DFT results

We ran r2SCAN meta-GGA on BaMn2Bi2 (I4/mmm, tetragonal) and found that its magnetic moment is 0.0 μ_B/atom.

We ran rev-vdW-DF2 on ordered KTa0.5Nb0.5O3 (R3m, rhombohedral) (-0.75% (0001) biaxial strain) and found that its total energy per atom referenced to zero strain is 1.631 meV atom⁻¹ and its mean in-plane stress σ_∥ (positive = tensile) is -2.442 GPa.

When Pb2CdWO6 (Imm2) is calculated with HSE06@PBE, the calculated energy band gap is 4.5 eV.

We ran DFT-LDA on ordered In0.2Al0.8As0.8Sb0.2 (Imm2, orthorhombic) (uniaxial strain ε = +1.2% along [100]) and found that its hole effective mass m_h* harmonically averaged over directions is 0.184 m0, its total energy per atom referenced to zero strain is 1.010 meV atom⁻¹ and its uniaxial tensile stress (negative in compression) is 1.108 GPa.

We ran DFT-LDA on Zn2SnS2Se (Imm2, orthorhombic) and found that its V/N is 19 Å^3/atom.

We ran DFT (PBE) on L12 VRh3 ([001] axis strained by +2.4%, remaining dimensions unchanged) and found that its near-Fermi-level density of states (DOS, window half-width ≈ 0.2 eV) is 0.628 states/eV per atom and its Fermi velocity averaged over the Fermi surface is 4.651 10⁵ m/s.

We ran PET-OMat-S (machine-learned potential) on a sheet of ZrSSe (+1% biaxial strain in its plane) and found that its total energy per atom referenced to zero strain is 1.957 meV atom⁻¹ and its mean in-plane stress (σ_xx + σ_yy)/2 (negative in compression) is 0.763 N/m.

We ran r2SCAN meta-GGA on a sheet of HfTe5 (-1.5% biaxial strain in its plane) and found that its mean in-plane stress (σ_xx + σ_yy)/2 (negative in compression) is -1.044 N/m.

When beta-Mg3As2 (-1% (10-10) biaxial strain) is calculated with DFT (PBEsol) (remark: doubtful), the static dielectric constant κ is 23.

When Sn3PbSi (R3m) is calculated with PET-MAD-S 1.6 (machine-learned potential), the C44 is 17.73 GPa.

We ran DFT (PBEsol) on ScNiSb (F-43m, cubic) (at the lattice parameters of LuNiSb) and found that its maximum spin magnetic moment on a single atom is 0.000 Bohr magnetons, its VRH Poisson's ratio is 0.208, its polycrystalline longitudinal sound velocity is 5.077 km s⁻¹, its transverse wave speed c_T in a polycrystalline solid is 3.083 km s⁻¹ and its Debye temperature (elastic) is 376.0 K.

We ran MACE-MPA-0 (machine-learned potential) on Y2CoAgBi2 (R3m, rhombohedral) ((0001) plane strained biaxially by +2%, remaining dimensions unchanged) and found that its total energy per atom referenced to zero strain is 8.222 meV atom⁻¹ and its mean in-plane stress σ_∥ (positive = tensile) is 2.520 GPa.

We ran WC on TaRuIrCo (Pmmm, orthorhombic) (uniaxial strain ε = -0.8% along [100]) and found that its near-Fermi-level density of states (DOS, window half-width ≈ 0.2 eV) is 0.913 states/eV per atom and its Fermi velocity averaged over the Fermi surface is 3.740 10⁵ m/s.

When ordered Cd0.5Zn0.5S0.5Se0.5 (Pmc21, orthorhombic) (uniaxial strain ε = -1.2% along [010]) is calculated with DFT (PBEsol), the lowest zone-center optical phonon frequency (negative if imaginary) is 35.72 cm^-1.

We ran HSE06@PBE on a sheet of Bi2OSe2 and found that its CBM depth below vacuum is 4.2 eV.

Measurements on unstrained HfO2 (P21/c) find a highest zone-centre phonon of 773 cm⁻¹ (Raman scattering). When rutile HfO2 (P42/mnm, tetragonal) (+1.5% (001) biaxial strain) is calculated with DFT-LDA (remark: without LO-TO splitting), the highest phonon wavenumber at q = 0 (without LO–TO splitting) is 794 cm^-1.

When ferroelectric CsH2PO4 is calculated with PBE+D3(BJ), the calculated energy band gap is 5.4 eV.

We ran MACE-MPA-0 (machine-learned potential) on HfSnTe4 (Imma, orthorhombic) and found that its isotropic shear modulus μ (Hill approximation) is 7.50 GPa, its E_VRH is 19.88 GPa, its VRH Poisson's ratio is 0.325, its polycrystalline longitudinal sound velocity is 2.112 km s⁻¹, its transverse wave speed c_T in a polycrystalline solid is 1.076 km s⁻¹ and its Debye temperature (elastic) is 110.3 K.

We ran RPBE on rutile TaO2 (P42/mnm) and found that its near-Fermi-level density of states (DOS, window half-width ≈ 0.2 eV) is 0.425 states/eV per atom.

We ran SevenNet-0 (machine-learned potential) on YSc2InN4 (I4/mmm, tetragonal) (uniaxial strain ε = -1.6% along [110]) and found that its V/N is 13 Å^3/atom.

Experimentally, WSi2 (I4/mmm) has a volume of 13.48 Å³/atom (diffraction). When WSi2 (P6/mmm, hexagonal) is calculated with DFT (PBE), the V/N is 14 Å^3/atom.

We ran DFT-LDA on Ti5Al2C3 (R-3m) (+3% biaxial strain in the (0001) plane) (remark: doubtful) and found that its total energy per atom referenced to zero strain is 27.01 meV atom⁻¹.

When ordered GeSe0.25S0.75 (R3m, rhombohedral) is calculated with DFT (PBE), the a is 7.697 Å, the unit-cell parameter c is 10.15 Å, the theoretical density is 4.454 g/cm^3 and the average nearest-neighbor distance is 2.556 Å.

When ordered Al0.75Ga0.25Sb0.5As0.5 (Fmm2, orthorhombic) (-0.8% (001) biaxial strain) is calculated with DFT (PBE), the V/N is 27 Å^3/atom.